First-principles data

crystal	space group	system	theory	remark	result	measured
Ta3Ru4Cu	Pmmm	+1.5% [001] uniaxial strain	hybrid DFT (HSE06)	-	lowest q = 0 optical phonon frequency ν_opt (minus sign if imaginary) 86.18 cm⁻¹	-
germanium(II) telluride (GeTe)	I4/m	-	DFT (r2SCAN)	-	calculated minimum direct energy gap 0.350 eV	-
yttrium indate (YInO3)	Pnma	-1.5% (001) biaxial strain	hybrid DFT (HSE06)	-	lattice parameter a 5.693 Å; cell parameter along the b axis 8.023 Å; unit cell dimension c 5.546 Å; crystal density 6.600 g/cc; average distance from each atom to its closest neighbor 2.157 Å; shortest bond length from In to its first coordination sphere 2.123 Å	-
rock-salt YN	Fm-3m	+1.5% biaxial strain in the (001) plane	DFT (r2SCAN)	-	lowest q = 0 optical phonon frequency ν_opt (minus sign if imaginary) 143.8 cm⁻¹	-
HfMnAu4	C2/m	-	hybrid DFT (HSE06)	-	density of electronic states g(E) within roughly 0.2 eV on either side of the Fermi level 0.272 states/eV per atom; spin polarization P close to the Fermi level 15.53 %; maximum local spin moment 4.546 μB	-
ordered Ba0.5Ca0.5S	R-3m	-	DFT (LDA)	-	average volume per atom 26.1 Å³/atom	-
wurtzite aluminium nitride	P6_3mc	-3.6% (10-10) biaxial strain	MEAM (force field)	-	average volume per atom 10.2 Å³/atom	unstrained AlN (P63mc): volume 10.43 Å³/atom (diffraction)
InGaAsSb	Pmm2	-	DFT (r2SCAN)	-	average volume per atom 28.7 Å³/atom	-
Al2GeS	I-42d	-1.5% (110) biaxial strain	PBE0+SOC	-	lowest q = 0 optical phonon frequency ν_opt (minus sign if imaginary) 98.12 cm⁻¹	-
Sb2OSTe	C2/m	-	BEEF-vdW	-	average volume per atom 27.3 Å³/atom	-
TiNiRu5	P4/mmm	-	AM05	doubtful: it includes the strain energy of another functional's geometry	formation energy from the elements 0.28 eV/atom	-
CoTeI	Pmmn	-	r2SCAN+rVV10	-	formation energy from the elements -0.28 eV/atom	-
MnSeTe	P3m1	-	r2SCAN+rVV10	-	density of electronic states g(E) within roughly 0.2 eV on either side of the Fermi level 0.357 states/eV per atom; avg. Fermi velocity v_F 5.230 10⁵ m/s; spin polarization P close to the Fermi level 63.34 %; maximum local spin moment 3.600 μB	-
MgGaTlSe2Te2	C2	-	DFT-PBEsol	-	average volume per atom 29.8 Å³/atom	-
Ga3AlPAs3	Pmm2	+0.5% (001) biaxial strain	DFT-PBEsol	-	E(ε) − E(0) 0.403 meV atom⁻¹; average in-plane normal stress (+ tensile, − compressive) 0.583 GPa	-
SrCaZnAs2	Cmc2_1	-0.8% (100) biaxial strain	DFT-PBEsol	-	average volume per atom 24.0 Å³/atom	-
body-centered cubic elemental lithium	-	+2.4% [001] uniaxial strain	rev-vdW-DF2	-	density of electronic states g(E) within roughly 0.2 eV on either side of the Fermi level 0.485 states/eV per atom; avg. Fermi velocity v_F 8.278 10⁵ m/s; E(ε) − E(0) -0.120 meV atom⁻¹; uniaxial tensile stress (negative in compression) -0.036 GPa	-
Ir4P4Te3S	R3	-	r2SCAN+D3(BJ)-ATM	-	formation energy from the elements -0.63 eV/atom	-
TiRuNiAl	F-43m	same cell size and shape as TiRuRhAl	r2SCAN+SOC	-	density of electronic states g(E) within roughly 0.2 eV on either side of the Fermi level 0.554 states/eV per atom; maximum local spin moment 0.508 μB; maximum absolute m_orb over all atomic sites 0.023 μB	-
HfPtNiSi2	I-4m2	-	rVV10	-	average volume per atom 15.2 Å³/atom	-
CaRuPdIn	F-43m	-	DFT-PBEsol	-	elastic stiffness c44 61.13 GPa; Poisson's ratio (Hill) 0.318; longitudinal wave velocity of the polycrystalline aggregate 4.585 km/s; speed of sound (shear waves, polycrystal) 2.369 km/s; θ_D from the mean sound velocity 303.2 K	-
La3CuGe3	Imm2	-3% (001) biaxial strain	hybrid DFT (HSE06)	-	average volume per atom 24.0 Å³/atom	-
Y2ZrP3	I4/mmm	-	DFT-PBEsol	-	compression modulus 108 GPa	-
Rh2ZnIn	P4/mmm	-1% biaxial strain in the (110) plane	HISS	-	average volume per atom 14.5 Å³/atom	-
Rb3InP2	Ibam	on the lattice of K3InP2	DFT (r2SCAN)	without LO-TO splitting	maximum zone-center phonon frequency (no LO-TO splitting) 286 cm⁻¹	-
La2GaNiB2N2	P-4m2	-	hybrid DFT (HSE06)	-	average volume per atom 13.6 Å³/atom	-
Al3BSb3As	Amm2	-	mBJ	-	m_e* 0.19 mₑ	-
ordered In0.5Ga0.5N	P3m1	P = 6 GPa	DFT-PBEsol	without LO-TO splitting	maximum zone-center phonon frequency (no LO-TO splitting) 679 cm⁻¹	-
ZrTiMo2Si2	P4mm	-	r2SCAN-L	-	formation energy from the elements -0.52 eV/atom	-
ZnBeSe2	I-42d	sheared by +4.5% between the [110] and [001] axes	DFT-PBEsol	-	E(ε) − E(0) 6.274 meV atom⁻¹; τ_shear 2.302 GPa	-
rock-salt GaTe	Fm-3m	-	AM05	-	density of electronic states g(E) within roughly 0.2 eV on either side of the Fermi level 0.396 states/eV per atom; avg. Fermi velocity v_F 11.53 10⁵ m/s	-
Sc2Co	I4/mcm	-	DFT-PBEsol	without LO-TO splitting	maximum zone-center phonon frequency (no LO-TO splitting) 253 cm⁻¹	-